Simulation summary

Within r²SCAN, ScMg7 in Im-3m is found to have a density ρ of 1.97 g/cm^3, an E_hull (compound itself excluded from the hull) of 16 meV/atom, an E_coh per atom of 2.00 eV per atom and a total density of states (TDOS) at E_F of 0.48 per eV per atom.
ScCuAsBr in P-3m1 was studied in r2SCAN, of the electrons alone, at long wavelengths, where its n equals 3.061 and its birefringence Δn equals 1.077.
YbMg4S5 in #166 was studied in r²SCAN, where its calculated electronic band gap equals 0.26 eV.
Within r²SCAN, YRuGa in #62 is found to have a degree of current spin polarization (negative when minority-spin dominated) of 0.0 %, a ħω_p (minimum over directions) of 2.56 eV, a maximum plasma frequency over all directions of 3.57 eV, a ρ × λ of 16.7 10⁻¹⁶ Ω m², a minimum ρλ over the transport axes of 12.9 10⁻¹⁶ Ω m² and a resistivity scaling figure of merit ρ_0 × λ (worst axis) of 24.7 10⁻¹⁶ Ω m².
Within HSE, YOCl (yttrium oxychloride) in #166 is found to have a calculated electronic band gap of 5.82 eV.
K4Li3Be3(BF4)F12 in #143 was studied in r²SCAN, where its high-frequency relative permittivity equals 1.78.
tetragonal yttrium dicarbide (compare: mixture) was studied in GGA-PBEsol, where its volume calculated with the PBEsol functional equals 13.46 A^3/atom and its formation energy calculated with the PBEsol functional equals -0.219 eV per atom. When it is measured, the volume is 13.95 Å³/atom (diffraction) and the formation enthalpy is -90.9 kJ/mol (give or take 0.059, at 298 K, by Knudsen effusion mass spectrometry).
Within r²SCAN, BiTaBrF7 in #1 is found to have a total magnetic moment per atom of 0.00 μB/atom.
TiGa2Si in #139 was studied in isotropic Eliashberg theory in r2SCAN, where its isotropic Eliashberg T_c (r2SCAN) equals 3.9 K.
Within r2SCAN+D4, LaSCl (lanthanum sulfide chloride) in #129 (remark: without LO-TO splitting) is found to have a maximum zone-center phonon frequency (no LO-TO splitting) of 280 cm⁻¹.
BaCuGe in P-6m2 was studied in PBEsol with the coupling to phonons, where its linear specific heat coefficient equals 9.20 mJ/(mol K²).
Ca2ZnP2 in #59 was studied in r²SCAN, where its density ρ equals 3.14 g/cm^3 and its E_coh per atom equals 3.61 eV per atom.
Pb2BrCl3 in #26 was studied in r2SCAN+rVV10, where its formation enthalpy equals -1.37 eV per atom.
Within Boltzmann equation in PET-MAD (on a structure that the potential relaxed and DFT didn't), CaZnAs4 in I41/a (temperature: 300) is found to have a Λ at κ_cum/κ_L = 0.5 (MLP-based phonon BTE, 300 K) of 3.6 nm.
Within r²SCAN, CaAs9 in #166 is found to have a spectral bandwidth of optical hyperbolicity of 0.00 eV, a chroma in the L*a*b* color space of 4, a CIELAB lightness of 94, a red–green coordinate a* of -1, a CIE 1976 colour parameter b* of -4 and a smallest principal plasma frequency ħω_p of 2.07 eV.
Within GGA-PBEsol, Ba2BiSb2 in Immm is found to have an electrical resistivity at 300 K of 125.9 micro-ohm cm.
Tl4O in #164 was studied in r2SCAN+rVV10, where its V/N equals 24.8 A^3/atom.
Within r2SCAN+rVV10, K2NiP in #187 is found to have a calculated electronic band gap of 0.00 eV.
CdAlCl4 in #2 was studied in HSE06+D3, where its V/N equals 26.7 A^3/atom.
Tl2Sr2(CO3)3 in I213 was studied in at 0 K, r2SCAN, where its largest component of the clamped Pockels tensor equals 3.36 pm/V, its largest n³r at constant strain equals 19.3 pm/V and its constant-strain n³r normalised by the permittivity along the field for the most favourable direction equals 1.60 pm/V.
BaSb2Te in #123 (wavelength: 633, thickness: 10) was studied in PBEsol, for the best-conducting or the mean polarisation, where its lowest plasmon energy (best-conducting or mean polarization) equals 13.33 eV.
Within HSE06 with spin-orbit coupling, ThGeTe in #139 is found to have a HSE06 band gap including spin–orbit coupling of 0.00 eV, a signed inversion gap at the HSE06 level (positive if normal, negative if inverted) of -0.09 eV and a topological bandgap E_g,topo (HSE06) of 0.00 eV.
K4Nb3SbO12 in #160 was studied in r²SCAN, where its V/N equals 12.8 A^3/atom.
BiNbO4 in C2/c was studied in HSE, where its calculated electronic band gap equals 3.71 eV. Experiment gives BiNbO4 (phase not stated) a band gap of 2.6 eV.
Within r²SCAN, K3IrCl6 in #148 is found to have a total magnetic moment per atom of 0.00 μB/atom.
Within r2SCAN+rVV10, Pt3CuBi8 in R-3 is found to have a total solar absorptance of a smooth, flat surface of 34 %.
HfZrCl2 in #160 was studied in r2SCAN+rVV10, where its density ρ equals 6.40 g/cm^3, its E_hull (compound itself excluded from the hull) equals -2 meV/atom, its E_coh per atom equals 5.38 eV per atom and its total density of states (TDOS) at E_F equals 0.20 per eV per atom.
MnCoRhGe in F-43m was studied in r²SCAN, where its formation enthalpy equals -0.42 eV per atom.
Within r²SCAN, RbBi2Br7 in #2 is found to have a high-frequency relative permittivity of 4.32.
thorianite (thorium dioxide) was studied in r²SCAN, where its off-diagonal fraction κ_OD/κ_L at 300 K (BTE, r2SCAN) equals 2 %, its κ_ph anisotropy ratio (max/min, 300 K, r2SCAN-BTE) equals 1.00 and its four-phonon contribution to the total scattering rate of heat-carrying phonons at 300 K (BTE, r2SCAN) equals 3 %.
Within HSE, CaSnP2 in #122 is found to have a calculated lowest direct bandgap of 2.10 eV.
MgSnO3 (magnesium metastannate) in #161 was studied in r2SCAN+rVV10, where its density ρ equals 5.75 g/cm^3, its E_hull (compound itself excluded from the hull) equals 0 meV/atom and its E_coh per atom equals 5.15 eV per atom.